Ba3ZnNb2O9 in P-3m1 | r²SCAN | frequency of the highest optical mode at q = 0 neglecting LO–TO splitting 784 cm⁻¹ | dominant Raman peak position (120–400 cm⁻¹ window) 374 cm⁻¹ | Raman scattering efficiency of the strongest peak in the 120–400 cm⁻¹ range 88.1 10⁻⁹ per cm and steradian | total Raman scattering efficiency in the 120–400 cm⁻¹ range (excluding LO modes) 118.4 10⁻⁹ per cm and steradian | fraction of the full spectrum's integrated Raman intensity due to the strongest line from 120 to 400 cm⁻¹ 14 % [experimental value: highest zone-centre phonon = 783.7 cm⁻¹ (powder, 295 K, Raman)]